PET-OMat-S (machine-learned potential) gives monoclinic BeCdHg4Zn2Te8 (space group Cm) a cell volume per atom of 33.0 Å^3/atom.
CHGNet 0.3.0 (machine-learned potential) gives rhombohedral CoIn2TiO6 (space group R3) a B0 of 94 GPa.
N12 gives rhombohedral Al6BAs7 (space group R3m) (under biaxial strain of +2.25% in the (0001) plane, other dimensions fixed) a theoretical bandgap of 0.24 eV.
DFT-HSE06 predicts that rhombohedral RbVS2 (space group R-3m) (remark: doubtful: it includes the strain energy of another functional's geometry) has an E_f of -1.33 eV/atom.
DFT-PBEsol predicts that monoclinic CuGaTeS (space group Cc) (-2% (001) biaxial strain) has a cell volume per atom of 21.8 Å^3/atom.
DFT-PBEsol predicts that trigonal Ge5SnS5Se (space group P3m1) (pressure: 3 GPa) has a cell volume per atom of 19.3 Å^3/atom.
PBEsol+SOC predicts that Co2NiGa (space group P4/mmm) has a total magnetic moment per atom of 0.75 Bohr magnetons per atom.
r²SCAN+rVV10+SOC predicts that monoclinic Sc2Te2ClBr (space group Cm) has a directionally averaged hole effective mass (harmonic mean) of 0.729 mₑ.
DFT-r2SCAN predicts that cubic MnZnGa4O8 (space group F-43m) (-2% (111) biaxial strain) has a maximum spin magnetic moment on a single atom of 4.445 μB, an energy relative to the unstrained structure of 10.13 meV per atom and a half-trace of the in-plane stress tensor (compression negative) of -7.691 GPa.
DFT-PBEsol gives Ni3ZnO7 (space group R-3) a theoretical minimum direct band gap of 0.853 eV.
Measurements on PbS (phase not stated) find a band gap of 0.4 eV (298 K, depends on assumed effective masses, p-n junction measurements). rev-vdW-DF2 gives monoclinic PbS (space group P21/m) (in the SnS lattice) a theoretical bandgap of 0.84 eV.
DFT-PBEsol predicts that tetragonal Co4Rh (space group I4/m) (pressure: 4 GPa) has a mean density of states in a window of roughly ±0.2 eV centred on EF of 1.362 states/eV per atom, a spin polarisation in the vicinity of the Fermi level of -41.86 %, a maximum spin magnetic moment on a single atom of 1.672 μB, a MAE per atom (> 0 for easy axis) of -0.016 meV per atom, a MAE per unit volume (positive for easy-axis anisotropy) of -0.233 MJ/m³ and a μ_orb of the most magnetic element of 0.072 μB.
In the lab, C5FeO5 (C2/c) at ambient pressure shows a volume of 16.01 Å³/atom (diffraction). r²SCAN+rVV10 predicts that C5FeO5 (space group C2/c) (at 1 GPa) has a cell volume per atom of 13.8 Å^3/atom.
MACE-MPA-0 (machine-learned potential) gives tetragonal Y2Ni3InGe4 (space group P-4m2) a cell volume per atom of 17.5 Å^3/atom.
DFT-HSE06 gives cubic Cu7Pb (space group Fm-3m) a mean density of states in a window of roughly ±0.2 eV centred on EF of 0.220 states/eV per atom.
SevenNet-0 (machine-learned potential) gives trigonal TiNiCuAl (space group P-3m1) a B0 of 150 GPa.
HSEsol gives Cs3ReO4 (space group Imm2) a theoretical minimum direct band gap of 3.015 eV and a directionally averaged hole effective mass (harmonic mean) of 2.888 mₑ.
DFT-r2SCAN predicts that orthorhombic CaScIrPt (space group Amm2) (in the CaLaIrPt lattice) has a mean density of states in a window of roughly ±0.2 eV centred on EF of 0.625 states/eV per atom and a mean Fermi velocity ⟨vF⟩ of 1.945 10⁵ m/s.
DFT (LDA) gives VWCN (space group P3m1) a mean density of states in a window of roughly ±0.2 eV centred on EF of 0.552 states/eV per atom.
DFT-PBEsol gives rhombohedral GaBP2 (space group R3m) a C33 of 281.6 GPa, a C44 of 67.95 GPa, a Voigt-Reuss-Hill Poisson ratio ν_VRH of 0.218, an empirical-model Hv of 11.72 GPa, a speed of sound (longitudinal, polycrystalline) of 7.535 km s⁻¹ and a polycrystalline shear wave velocity of 4.527 km s⁻¹.
r²SCAN+rVV10 predicts that trigonal Mo2SSeTe2 (space group P3m1) has a theoretical bandgap of 0.21 eV.
HSE06+D3 gives fcc Xe (space group Fm-3m) an average electron effective mass of 0.45 mₑ.
DFT-r2SCAN gives rhombohedral Sr4O3 (space group R-3m) (pressure: 4 GPa) an a-axis length of 3.654 Å, a lattice parameter c of 36.52 Å, a mass density of 4.701 g cm⁻³ and an average Sr-site bond length (first coordination sphere) of 2.562 Å.
HSE06+BSE gives ZnAs2F12 (space group P-1) (at 6 GPa) an Eb (lowest direct exciton) of 2.366 eV, a lowest bright exciton energy of 5.553 eV and a refractive index at λ = 589 nm from the Bethe–Salpeter equation of 1.588.